Calculated properties

| compound | space group | system | lab value | method | remark | largest atomic spin magnetic moment [μB] |
|---|---|---|---|---|---|---|
| TaW3Se6Te2 | P-6m2 | Fe substituting for W (next to 3 Se and 3 Te), 1 in 9 | - | DFT-HSE06 | - | 3.388 |
| rhombohedral Ba2LaRuO6 | R-3, rhombohedral | - | Ba2LaRuO6 (P-1): ordered moment 1.96 μB (powder, for Ru, neutron diffraction) | revTPSS | not the ground state | 2.020 |
| Y2V2O7 | Fd-3m | - | - | DFT-HSE06 | - | 0.890 |
| monoclinic MgVI4 | P2/m, monoclinic | freestanding sheet, 1 layer thick | - | DFT (LDA) | - | 2.497 |
| cubic Rb2MnI6 | Fm-3m, cubic | - | - | AM05+U | - | 4.332 |
| fergusonite GdTaO4 | C2/c, monoclinic | - | - | PBEsol+U | - | 6.847 |
| tetragonal CrOF3 | P41, tetragonal | neutral F vacancy (site 2 of 3), 40-atom simulation cell | - | DFT-PBEsol | doubtful: two programs disagree under PBEsol | 1.446 |
| triclinic Bi4Ta2O11 | P-1, triclinic | Ru incorporated on the Ta sublattice (site 2 of 2), 1/4 substitution | - | DFT-HSE06 | doubtful: two programs disagree under PBEsol | 1.730 |
| LiFePb2O6 | - | (010) surface slab, ~8 Å thick, indexed on the ordered crystal's axes, outermost Pb replaced by Zr | - | BEEF-vdW | - | 2.845 |
| trigonal Ba3Rh2BiO9 | P-3m1, trigonal | - | - | optB88-vdW | - | 0.846 |
| tetragonal CsLiMnTe2 | I-4m2, tetragonal | - | - | r2SCAN+rVV10 | not the ground state | 4.554 |
| trigonal CsYMnBr6 (11-20) | P312, trigonal | 3.5 Å thick film | - | DFT-r2SCAN | - | 4.445 |